Calculated properties

With r2SCAN, we obtain for body-centered cubic V (at a pressure of 6 GPa) a V/N of 12.9 A^3/atom. Measurements on V (Im-3m) at ambient pressure find a volume of 13.85 Å³/atom (300 K, diffraction).
With PBEsol, we obtain for TiGe2TaO6 (Fm-3m) (at a pressure of 4 GPa) a V/N of 11.8 A^3/atom.
With PBEsol, we obtain for ordered Ga0.5Al0.5N (P3m1) a V/N of 10.9 A^3/atom.
With PET-OMat-S (machine-learned potential), we obtain for GeSi2O6 (C2) a V/N of 13.6 A^3/atom.
With r2SCAN+rVV10, we obtain for ZrSiO4 (P-42_1m) (at a pressure of 2.5 GPa) a V/N of 10.0 A^3/atom. In the lab, ZrSiO4 (I41/amd) at ambient pressure shows a volume of 10.88 Å³/atom (diffraction).
With rigid-ion Morse (force field), we obtain for calcium strontium tin oxide (CaSrSn2O6) (P4/mmm) (at a pressure of 12 GPa) a V/N of 12.4 A^3/atom.
With EAM (force field), we obtain for the Mg-Pt compound MgPt (P2_13) a V/N of 18.0 A^3/atom.
With LDA, we obtain for the Cu-In compound CuIn (R-3m) (at a pressure of 15 GPa) a V/N of 14.8 A^3/atom.